Formula & Symmetry & Case & measured & Theory & Remark & Result \\
\hline
nickel orthotellurate & R3 & - & a = 5.109, c = 13.767 Å (292 K, X-ray diffraction) & DFT (r2SCAN) & not the ground state & a 5.105 angstrom; unit-cell parameter c 13.75 angstrom \\
ordered Sc₀.₅In₀.₅N & - & (100)-oriented film, about 10 Å thick ({110} on the underlying cubic axes), with Ga for the outermost Sc & - & DFT (PBE) & doubtful & work function 4.45 eV \\
Nb5Te4 & I4/m & (001) surface, 5.4 Å film & - & DFT (r2SCAN) & doubtful: it includes the strain energy of another functional's geometry & surface formation energy 1.07 J/m^2 \\
Al₃Zn intermetallic & Pm3̄m & (111) facet, 7.0 Å film & - & DFT (PBEsol) & - & work function 4.12 eV \\
PbZnS₂ (lead zinc sulfide) & R3̄m & point defect In_Pb, under -4.5% of biaxial strain in the (0001) plane (on the ordered crystal's own axes), 1 in 8 & - & PET-OMat-S (machine-learned potential) & doubtful: it includes the strain energy of another functional's geometry & substitution energy E_sub -0.60 eV \\
Mo6MnFeAl4 & I4mm & - & - & PET-OMat-S (machine-learned potential) & - & formation enthalpy -0.14 eV atom⁻¹ \\
ZrTi2SnS8 & P2 & sheet, 2 layers & - & rev-vdW-DF2 & doubtful: the cells may differ in a second way, such as a distortion that only some of them made, so their differences needn't come from the stated change & E_vac − E_VBM 6.46 eV \\
Ga₂AlP₂As(112̄0) slab & P3m1 & 5.9 Å film & - & PBEsol+D3 & doubtful: it includes the strain energy of another functional's geometry & surface formation energy 1.06 J/m^2 \\
Ge3Br2I4 & P-3m1 & neutral I vacancy (site 1 of 2), 36-atom cell, from the pure elements & - & DFT-LDA & doubtful: it includes the strain energy of another functional's geometry & formation energy 2.93 eV \\
PbSn intermetallic & Pmma & (100) facet, 7.1 Å film & - & DFT (PBEsol) & - & D(E) averaged from about 0.2 eV below to about 0.2 eV above E_F 0.459 states/eV per atom \\
YRh₂Si₂ (yttrium rhodium silicide) & I4/mmm & (100) facet, 4.0 Å film & - & DFT (r2SCAN) & doubtful & D(E) averaged from about 0.2 eV below to about 0.2 eV above E_F 0.677 states/eV per atom \\
zinc-blende cadmium selenide & F4̄3m & point defect Cdᵢ⁰, 32-atom cell & - & DFT (PBEsol) & - & calculated E_gap (HOMO-LUMO) 0.506 eV \\
Ta6CN2 & P312 & neutral C-on-N antisite (site 1 of 2), 27-atom cell & - & DFT-LDA & - & D(E) averaged from about 0.4 eV below to about 0.4 eV above E_F 0.307 states/eV per atom \\
Li2HCl & R-3m & (10-10) surface, 5.8 Å film & - & PBE+D3(BJ) & - & E_vac − E_VBM 5.36 eV \\
HfSnO₄ (hafnium tin oxide) & C2/m & (100) facet, 5.3 Å film & - & DFT (PBE) & - & surface formation energy 1.16 J/m^2 \\
ordered W₀.₅Mo₀.₅SeTe & P6̄m2 & point defect Se_W⁰, 24-atom cell, from the pure elements & - & DFT (PBE) & doubtful: it includes the strain energy of another functional's geometry & formation energy 2.40 eV \\
VWFe₄Al₂ intermetallic & P4/mmm & - & - & DFT (PBEsol) & - & a 4.043 angstrom; unit-cell parameter c 5.718 angstrom \\
Ti₃SnS₈ (titanium tin sulfide) & P3̄m1 & - & - & DFT-LDA & - & calculated E_g 0.00 eV \\
AlCu intermetallic & C2/m & point defect Cu_Al⁰, 36-atom cell, Al-rich & - & SevenNet-l3i5 (machine-learned potential) & - & formation energy -0.25 eV \\
Cd2Zn3S5 & R3m & (11-20) surface, 7.9 Å film & - & rev-vdW-DF2 & doubtful: it includes the strain energy of another functional's geometry & surface formation energy 0.48 J/m^2 \\
strontium disilicide(112̄0) slab & R3̄m & 3.9 Å film & - & DFT (PBEsol) & - & work function 2.56 eV \\
Mo₃ReS₈ (molybdenum rhenium sulfide) & Imm2 & point defect V_S⁰ (site 4 of 4), 24-atom cell, from the pure elements & - & MACE-MPA-0 (machine-learned potential) & doubtful: it includes the strain energy of another functional's geometry & formation energy 1.79 eV \\
cupric oxide(101) slab & P4₂/mmc & 10.3 Å film & - & DFT (PBEsol) & - & D(E) averaged from about 0.2 eV below to about 0.2 eV above E_F 0.599 states/eV per atom \\
BaCd₂Sb₂ (barium cadmium antimonide) & - & (101̄1)-oriented film, about 7 Å thick (on the ordered crystal's own axes) & - & DFT (PBEsol) & - & E_vac − E_VBM 3.78 eV \\